First-principles data

When Hf2Sm2O7 (space group #227) is calculated with r2SCAN, the highest Γ-point phonon frequency without LO–TO splitting is 784 cm⁻¹, the dominant Raman peak position (120–400 cm⁻¹ window) is 316 cm⁻¹, the Raman scattering efficiency of the strongest peak in the 120–400 cm⁻¹ range is 180.9 10⁻⁹ per cm and steradian, the Raman area ratio A_peak/A_total (strongest peak within 120–400 cm⁻¹ over full spectrum) is 61 % and the Raman efficiency summed over all non-longitudinal modes between 120 and 400 cm⁻¹ is 214.2 10⁻⁹ per cm and steradian.
When TlScS2 (space group P63/mmc) is calculated with r2SCAN+rVV10, the highest Γ-point phonon frequency without LO–TO splitting is 373 cm⁻¹, the frequency ω of the phonon with the highest infrared intensity is 225 cm⁻¹, the relative contribution of the strongest band to the total infrared intensity is 69 %, the maximum IR mode intensity is 1903 km/mol per formula unit and the total IR intensity per unit volume is 30.22 km/mol per Å³.
We ran r2SCAN on Co2BeN2 (space group #6) and found that its highest Γ-point phonon frequency without LO–TO splitting is 951 cm⁻¹, its minimum optical vibrational frequency is 197 cm⁻¹ and its root-mean-square vibrational frequency is 477 cm⁻¹.
When TlI-type silver(I) chloride is calculated with r2SCAN, the highest Γ-point phonon frequency without LO–TO splitting is 181 cm⁻¹, the relative contribution of the strongest band to the total infrared intensity is 39 %, the maximum IR mode intensity is 86 km/mol per formula unit, the total IR intensity per unit volume is 5.39 km/mol per Å³ and the frequency ω of the phonon with the highest infrared intensity is 134 cm⁻¹. Experimentally, AgCl (Fm-3m) has a highest zone-centre phonon of 105 cm⁻¹ (290 K, far-infrared reflection).
When Hf15SiO32 (space group #121) (window: 120 400) is calculated with r2SCAN, the highest Γ-point phonon frequency without LO–TO splitting is 878 cm⁻¹.
We ran PBEsol on CsGdS2 (space group P63/mmc) and found that its highest Γ-point phonon frequency without LO–TO splitting is 272 cm⁻¹, its relative contribution of the strongest band to the total infrared intensity is 78 %, its maximum IR mode intensity is 1162 km/mol per formula unit, its total IR intensity per unit volume is 13.04 km/mol per Å³ and its frequency ω of the phonon with the highest infrared intensity is 170 cm⁻¹.
When Sc7B10S2 (space group #187) is calculated with r2SCAN, the highest Γ-point phonon frequency without LO–TO splitting is 753 cm⁻¹.
When Pt2BaAs (space group #141) is calculated with r2SCAN+rVV10, the highest Γ-point phonon frequency without LO–TO splitting is 326 cm⁻¹ and the minimum optical vibrational frequency is -40 cm⁻¹.
We ran r2SCAN on anatase HfO2 (space group I41/amd) and found that its highest Γ-point phonon frequency without LO–TO splitting is 655 cm⁻¹, its dominant Raman peak position (120–400 cm⁻¹ window) is 225 cm⁻¹, its Raman scattering efficiency of the strongest peak in the 120–400 cm⁻¹ range is 34.9 10⁻⁹ per cm and steradian, its Raman area ratio A_peak/A_total (strongest peak within 120–400 cm⁻¹ over full spectrum) is 7 % and its Raman efficiency summed over all non-longitudinal modes between 120 and 400 cm⁻¹ is 51.5 10⁻⁹ per cm and steradian. As measured, HfO2 (P21/c) has a highest zone-centre phonon of 773 cm⁻¹ (Raman scattering).
We ran r2SCAN+U on TiCeO4 (space group #141) and found that its highest Γ-point phonon frequency without LO–TO splitting is 832 cm⁻¹, its relative contribution of the strongest band to the total infrared intensity is 46 %, its maximum IR mode intensity is 4510 km/mol per formula unit, its total IR intensity per unit volume is 115.09 km/mol per Å³ and its frequency ω of the phonon with the highest infrared intensity is 620 cm⁻¹.
When coesite (SiO2) (space group C2/c) is calculated with r2SCAN, the highest Γ-point phonon frequency without LO–TO splitting is 1226 cm⁻¹, the fraction of the full-spectrum IR intensity in the strongest line between 770 and 1250 cm⁻¹ is 22 %, the integrated molar absorption coefficient of the strongest IR line from 770 to 1250 cm⁻¹ is 569 km/mol per formula unit, the total IR intensity per unit volume between 770 and 1250 cm⁻¹ is 53.69 km/mol per Å³ and the frequency of the strongest IR mode between 770 and 1250 cm⁻¹ is 1069 cm⁻¹. In the lab, SiO2 (rutile (stishovite), P42/mnm) shows a highest zone-centre phonon of 967 cm⁻¹ (Raman scattering).
When YCsO2 (space group #194) is calculated with r2SCAN+rVV10, the highest Γ-point phonon frequency without LO–TO splitting is 504 cm⁻¹, the frequency ω of the phonon with the highest infrared intensity is 244 cm⁻¹, the relative contribution of the strongest band to the total infrared intensity is 71 %, the maximum IR mode intensity is 2047 km/mol per formula unit and the total IR intensity per unit volume is 39.47 km/mol per Å³.
When Si2OS3 (space group #162) is calculated with r2SCAN+rVV10, the highest Γ-point phonon frequency without LO–TO splitting is 1164 cm⁻¹, the dominant Raman peak position (120–400 cm⁻¹ window) is 304 cm⁻¹, the Raman scattering efficiency of the strongest peak in the 120–400 cm⁻¹ range is 599.1 10⁻⁹ per cm and steradian, the Raman area ratio A_peak/A_total (strongest peak within 120–400 cm⁻¹ over full spectrum) is 53 % and the Raman efficiency summed over all non-longitudinal modes between 120 and 400 cm⁻¹ is 967.4 10⁻⁹ per cm and steradian.
When IrRhLa2O6 (space group #12) is calculated with r2SCAN, the highest Γ-point phonon frequency without LO–TO splitting is 597 cm⁻¹.
We ran r2SCAN+rVV10 on Mg2ScS3 (space group P-3m1) and found that its highest Γ-point phonon frequency without LO–TO splitting is 385 cm⁻¹.
We ran r2SCAN on Ce2GeN4 (space group #227) and found that its highest Γ-point phonon frequency without LO–TO splitting is 603 cm⁻¹ and its bulk modulus from hydrostatic compression is 154 GPa.